DFT results

Q: What does EAM (force field) give for AgCu2Al [F-43m]?
A: The average volume per atom is 14.6 Å³ per atom.

Task: estimate the DFT-PBE result for PtNi2Cu [P-6m2].
Answer: free-carrier plasma energy in the c direction 4.642 eV, orientation-averaged ρλ product 7.258 10⁻¹⁶ Ω m², basal-plane ρλ 6.399 10⁻¹⁶ Ω m² and (ρλ)_c 9.921 10⁻¹⁶ Ω m²

Q: What does DFT-PBE give for anatase-type SnO2 (remark: doubtful)?
A: The reciprocal of the direction-averaged inverse hole effective mass is 3.995 m0.

Q: What does SevenNet-l3i5+D3(BJ) (machine-learned potential) give for Ta2O5 [Cmmm]?
A: The heat of formation is -2.82 eV per atom.
When Ta2O5 (phase not stated) is measured, the formation enthalpy is -2100 kJ/mol (298 K).

Q: What does LAK give for Ga5AlN6 [P3m1]?
A: The calculated E_gap is 2.61 eV.

Task: estimate the DFT (LDA) result for As2O5 [Fdd2] ((100) plane strained biaxially by -1.2%).
Answer: average volume per atom 13.8 Å³ per atom
In experiments on unstrained As2O5 (P212121), the volume is 12.07 Å³/atom (diffraction).

Q: What does DFT-PBEsol give for Fe2PtNi5 [P4/mmm] (+1% uniaxial strain along [001], other dimensions held)?
A: The average distance from each atom to its closest neighbor is 2.487 Å, the shortest center-to-vertex distance in the Ni coordination polyhedron is 2.474 Å and the longest Ni–X distance (X = first-shell neighbor) is 2.579 Å.

Task: estimate the DFT-PBEsol result for Si3C2Ge [Pmm2] (+1.6% biaxial strain in the (010) plane, other dimensions held) (remark: doubtful: the k-mesh, or the interpolation on it, may be too coarse).
Answer: E_strained − E_unstrained 6.682 meV atom⁻¹ and mean in-plane stress (negative in compression) 5.264 GPa

Task: estimate the DFT-PBEsol result for NbV3C2N2 [Pmm2].
Answer: DOS within ~0.2 eV of EF 0.724 states/eV per atom

Q: What does DFT-PBE give for rock-salt TiC?
A: The C44 is 167.2 GPa, the Poisson's ratio (Hill) is 0.212, the polycrystalline longitudinal sound velocity is 9.993 km s⁻¹, the polycrystalline transverse sound velocity is 6.041 km s⁻¹ and the θD^el is 917.5 K.
Experiment gives TiC (Fm-3m) a C44 of 175 GPa (cubic, single crystal, 298 K), a Poisson's ratio of 0.19 (bulk value), a longitudinal speed of sound of 10.09 km/s (ceramic, 96% dense, pulse-echo ultrasonic), a transverse speed of sound of 6.1 km/s (ceramic, 96% dense, pulse-echo ultrasonic) and a Debye temperature of 940 K (from elastic constants, per gram-atom basis, average or preferred value).

Task: estimate the DFT-PBEsol result for Cs2ZrF4Br2 [P4/mmm] (+2% uniaxial strain along [001]).
Answer: E_strained − E_unstrained 0.554 meV atom⁻¹ and axial stress under uniaxial loading (tensile positive) 0.303 GPa

Task: estimate the DFT-PBEsol result for α-PbO2 [Pbcn].
Answer: average volume per atom 13.8 Å³ per atom
Experiment gives it a volume of 13.49 Å³/atom (diffraction).